Simulation summary

Co2K2O5 in C2/m was studied in r2SCAN+U, where its cell volume per atom equals 14.8 A^3/atom.
Within r2SCAN meta-GGA, Mg2Zr7Pt in P4mm is found to have a cell volume per atom of 22.2 A^3/atom.
Na2MoO6Se in P6_3 was studied in r2SCAN+U, where its cell volume per atom equals 14.8 A^3/atom. When Na2MoO6Se (P213) is measured, the volume is 14.69 Å³/atom (diffraction).
CrMn2Cl6 in Pnnm was studied in r2SCAN+U+rVV10, where its cell volume per atom equals 22.1 A^3/atom.
VHgS2 in P2/c was studied in r2SCAN meta-GGA, where its cell volume per atom equals 21.2 A^3/atom.
Within r2SCAN+D4, LiBH4 phase III is found to have a cell volume per atom of 8.2 A^3/atom.
Within r2SCAN+U, FeRbO2 in I-42d is found to have a cell volume per atom of 16.9 A^3/atom. Measurements on FeRbO2 (Pbca) find a volume of 16.86 Å³/atom (298 K, diffraction).
PtPdTmEr in F-43m was studied in DFT (PBE), where its cell volume per atom equals 20.7 A^3/atom.
Within r2SCAN meta-GGA, RbLaEuF6 in P-6 is found to have a cell volume per atom of 15.8 A^3/atom.
HgAl2S4 in Fd-3m was studied in r2SCAN meta-GGA, where its cell volume per atom equals 19.6 A^3/atom. In experiments on HgAl2S4 (I-4), the volume is 22.07 Å³/atom (diffraction).
CuY2LiGe2 in P2_1/m was studied in r2SCAN meta-GGA, where its cell volume per atom equals 19.3 A^3/atom.
LiLa2Mg in Fm-3m was studied in r2SCAN meta-GGA, where its cell volume per atom equals 31.3 A^3/atom.
Ga2Pt3Pd3Si in P-62m was studied in DFT (PBE), where its cell volume per atom equals 15.3 A^3/atom.
Within DFT (PBE), Sr2Cu3O2(BO3)2 in C2/m is found to have a cell volume per atom of 14.4 A^3/atom.
Tl2Mg5 in Ibam was studied in r2SCAN meta-GGA, where its cell volume per atom equals 22.9 A^3/atom.
Within DFT (PBE), Mg2In5Bi in P4/mmm is found to have a cell volume per atom of 26.5 A^3/atom.
Within BEEF-vdW, Ru2LaAs2 in I4/mmm is found to have a cell volume per atom of 19.4 A^3/atom.
Within r2SCAN+U, ReFe3Sr4O12 in Im-3m is found to have a cell volume per atom of 12.3 A^3/atom.
Within r2SCAN meta-GGA, Mn2GeP in Pmma is found to have a cell volume per atom of 15.4 A^3/atom.
Within r2SCAN+D4, AlLiSi2O6 in P1 is found to have a cell volume per atom of 14.7 A^3/atom. When AlLiSi2O6 (C2/c) is measured, the volume is 9.71 Å³/atom (293 K, diffraction).
Ac2BaGe2O8 in R-3m was studied in r2SCAN meta-GGA, where its cell volume per atom equals 14.8 A^3/atom.
Mn2ScO6H in Cm was studied in r2SCAN meta-GGA, where its cell volume per atom equals 9.3 A^3/atom.
SnInKS4 in P2/m was studied in DFT (PBE), where its cell volume per atom equals 27.7 A^3/atom.
Within r2SCAN meta-GGA, LaNiSn in Pnma is found to have a cell volume per atom of 22.4 A^3/atom.